First-principles data

VS2H (space group R3m, No. 160), +1% strain applied along the [1-100] axis by B1WC => calculated VBM–CBM gap 1.85 eV
titanium tungsten nickel silicide TiW2NiSi4 (space group Pm, No. 6), -1.2% strain applied along the [010] axis by HSE06 => calculated VBM–CBM gap 0.00 eV
Ti6CoZn (space group I4/mmm) by HSE03 => calculated VBM–CBM gap 0.00 eV
Cu2B2SSe3 (space group P1, No. 1) by HSE06 => calculated VBM–CBM gap 2.41 eV
intermetallic TiTaIrCo5 (space group Pmm2, No. 25) by SCAN => calculated VBM–CBM gap 0.00 eV
SnSi5C2 (space group Pmm2, No. 25), [010]–[100] shear strain: +3.6% by HSE06 => calculated VBM–CBM gap 0.00 eV
Os6BSi2 (space group P-62m), on the lattice of Fe6BSi2 by HSE06 => calculated VBM–CBM gap 0.00 eV
Cr2Co (space group Fd-3m), on the lattice of Cr2Ru by LDA => calculated VBM–CBM gap 0.00 eV
ZrS3 (zirconium trisulfide) (space group P2_1/m, No. 11), -1.5% strain applied along the [001] axis by GFN1-xTB (tight binding) (remark: doubtful: it relaxed to a cell whose proportions differ from the given one's by over 8%) => calculated VBM–CBM gap 1.03 eV [experimental value: unstrained ZrS3 (P21/m): band gap = 2.0 eV (roughly, at an unstated temperature)]
intermetallic Sc4RhCo2Hg (space group R-3m, No. 166), (0001) in-plane biaxial strain of +2.4%, no out-of-plane cell relaxation by HSE12 => calculated VBM–CBM gap 0.00 eV
Hf3Zr5C4S2O2 (space group Pm) by WC => calculated VBM–CBM gap 0.00 eV
NaCaClBr2 (space group Cmcm, No. 63) by HSE06 => calculated VBM–CBM gap 5.58 eV